DFT results

* Cu3TaS4 [I-42m]: DFT-r2SCAN lowest optical phonon at the zone centre (negative if imaginary) 68.03 cm⁻¹
* 3R-WS2 [R3m]: GFN1-xTB (tight binding) (remark: doubtful: it relaxed to a cell whose proportions differ from the given one's by over 8%) volume 16.9 Å³/atom [observed: volume = 17.74 Å³/atom (diffraction)]